compound	space group	theory	largest atomic magnetic moment [μ_B]	magnetic polarization J [T]	energetic preference for ferromagnetism over the lowest-lying alternative ordering [meV per magnetic atom]	observed
CaCu2O3	Cmmm	r2SCAN meta-GGA	0.52	0.00	-103	CaCu2O3 (orthorhombic pseudo-ladder, Pmmn): ordered moment = 0.2 μB (single crystal, for Cu, neutron diffraction)